Calculated properties

Q: What does GGA-PBEsol give for In₂GaAlP₄ (Cm, No. 8)?
A: The lattice parameter a is 26.22 Å, the unit-cell edge length b is 4.001 Å and the lattice parameter c is 6.941 Å.

Q: What does DFT-LDA give for the (010) surface of rammelsbergite (nickel diarsenide) (Pnnm, No. 58) (14.4 Å thick)?
A: The density of states within about 0.2 eV of the Fermi energy is 0.427 states/eV per atom.

Task: estimate the PET-OMAD-S (machine-learned potential) result for LaGa₂ (P6/mmm, No. 191).
Answer: enthalpy of formation -0.64 eV/atom
Experimentally, it has a formation enthalpy of -207.6 kJ/mol, or -0.7172 eV/atom (298 K, direct synthesis calorimetry).

Q: What does GGA-PBEsol give for the (110) rocksalt rubidium bromide surface (Fm-3m, No. 225) (14.5 Å thick)?
A: The electron affinity χ is 1.71 eV.